First-principles data

## Ti2Mo5 in C2/m, No. 12
r²SCAN results
ρ_calc: 8.721 g cm⁻³
mean nearest-neighbour (NN) spacing: 2.688 angstrom
a: 10.04 angstrom
length of lattice vector b: 3.145 angstrom
cell parameter along the c axis: 7.006 angstrom
∠(a, c) of the conventional cell: 97.88 °

## SrCuO2 in Cmcm, +2% uniaxial strain along [010]
HISS results
cell volume per atom: 13.9 Å³ per atom

## TaZnCd2In3 in C2/m, No. 12
r²SCAN results
ρ_calc: 8.910 g cm⁻³
mean nearest-neighbour (NN) spacing: 2.959 angstrom
a: 10.20 angstrom
length of lattice vector b: 6.005 angstrom
cell parameter along the c axis: 5.989 angstrom
∠(a, c) of the conventional cell: 124.0 °

## Ag5SbS4 in C2/m, -1% uniaxial strain along [100]
GGA-PBEsol results
cell volume per atom: 19.2 Å³ per atom
lab value: unstrained Ag5SbS4 (Cmc21): volume 20.87 Å³/atom (diffraction)

## Fe8PtNi in P3m1, No. 156
GGA-PBEsol results
E_f: 0.18 eV per atom

## BiTe2Br4 in P-1, No. 2
r²SCAN+D3(BJ) results
E_f: -0.69 eV per atom

## MgSc2N in P63/mmc, No. 194, +1.5% (0001) biaxial strain
HSE results
DOS near EF (about ±0.2 eV): 0.687 states/eV per atom

## 1T-NbS2 in P-3m1
PET-OMAD-S (machine-learned potential) results
remark: doubtful: it includes the strain energy of another functional's geometry
E_f: -1.09 eV per atom
lab value: NbS2 (phase not stated): formation enthalpy -356 kJ/mol, or -1.23 eV/atom (298.15 K)

## C5H4N2O3S2 in P-1, No. 2, pressure: 1.5 GPa
HSE06+D3(BJ) results
calculated Eg (direct): 3.188 eV

## LaMnNP in P4/nmm, No. 129
GGA-PBEsol results
remark: without LO-TO splitting
highest Γ-point phonon frequency: 725 cm-1

## GaB4As3PSb in P1, No. 1, +1% (100) biaxial strain
GGA-PBEsol results
remark: doubtful
conduction-band effective mass: 0.30 m₀

## BaCaPCl in R3m, No. 160
GGA-PBEsol results
static dielectric constant κ: 15.5

## Zr3Au3Zn3Al2Ga in P-1, No. 2
BEEF-vdW results
DOS near EF (about ±0.4 eV): 0.528 states/eV per atom

## CoPt3GeSi3 in Pm, No. 6, -0.8% (010) biaxial strain
WC results
DOS near EF (about ±0.2 eV): 0.289 states/eV per atom

## Pt3Pb3STe5 in Cm, No. 8
GGA-PBEsol results
cell volume per atom: 27.7 Å³ per atom

## RhAsS in Pmn21, No. 31
HSE results
calculated Eg (direct): 1.829 eV
median photon energy of the optical transitions: 4.071 eV

## Co3Pt2Cu in C2/m, No. 12, under biaxial strain of -2.25% in the (001) plane, other dimensions fixed
MACE-MPA-0 (machine-learned potential) results
strain energy per atom: 20.95 meV per atom
mean in-plane normal stress in the tension-positive convention: -12.31 GPa

## CoCu6Al7 in P2/m
r²SCAN results
cell volume per atom: 12.6 Å³ per atom

## KLuO2 in P63/mmc, No. 194, pressure: 10 GPa
PBEsol+D3(BJ) results
c33: 238.9 GPa
c44: 69.49 GPa
Voigt-Reuss-Hill Poisson ratio ν_VRH: 0.269
polycrystalline longitudinal elastic wave velocity vl: 5.753 km s⁻¹
polycrystalline shear wave velocity: 3.232 km s⁻¹
elastic-constant Debye temperature TD: 450.8 K

## Mg2Mn2S3Te in Cm, No. 8, parallel magnetic moments
r²SCAN results
cell volume per atom: 24.9 Å³ per atom

## Ni2CuSn in Fm-3m, No. 225, -2% (111) biaxial strain
HSEsol results
DOS near EF (about ±0.2 eV): 0.346 states/eV per atom
average electron speed at the Fermi level: 9.424 10⁵ m/s
strain energy per atom: 11.33 meV per atom
mean in-plane normal stress in the tension-positive convention: -7.431 GPa

## Ca3AsBrCl2 in P4/mmm, No. 123
PET-MAD-S 1.6+D3(BJ) (machine-learned potential) results
bulk modulus: 40 GPa

## CuBC4N4 in P-43m, +2% biaxial strain in the (110) plane, other dimensions held
GGA-PBEsol results
strain energy per atom: 4.882 meV per atom
mean in-plane normal stress in the tension-positive convention: 2.770 GPa

## Au7AgPdSn3 in Imm2
optB88-vdW results
DOS near EF (about ±0.4 eV): 0.290 states/eV per atom